Computed values

We ran HSE06+D3(BJ) on 3R-TaSe2 ([1-100], [11-20] shear strain component = +4.5%) and found that its calculated electronic band gap is 0.00 eV. Experimentally, unstrained TaSe2 (R3m) has a band gap of 0 eV (a metal, no gap).

When AlTlSb2 (space group I-42d) (lattice fixed to that of AlTlBi2) is calculated with HSE03, the calculated electronic band gap is 0.00 eV.

When pyrite-type ZnO2 (ε_biax = -0.5% in the (110) plane) is calculated with r²SCAN (remark: without LO-TO splitting), the highest optical phonon frequency at Γ is 886 cm-1.

We ran GGA-PBEsol on Cu3Ni (space group R-3m) and found that its E_form is 0.05 eV per atom.

We ran DFT-LDA on WMo2Se2Te4 (space group P3m1) (+1% biaxial strain in the (0001) plane) and found that its energy difference ΔE with respect to the unstrained lattice is 2.492 meV/atom and its average in-plane stress (tensile positive) is 1.791 GPa.

When Hf5ZrGa2N2 (space group Amm2) (on the lattice of ZrV5Ga2N2) is calculated with PET-MAD-S 1.6 (machine-learned potential), the lowest zone-center optical phonon frequency (negative if imaginary) is 96.13 cm-1.

We ran optB88-vdW on MgTaGe (space group P4/nmm) and found that its DOS near E_F (about ±0.2 eV) is 0.401 states/eV per atom.

We ran GGA-PBEsol on MoPdNi2Ge2 (space group P4mm) and found that its DOS near E_F (about ±0.2 eV) is 0.846 states/eV per atom.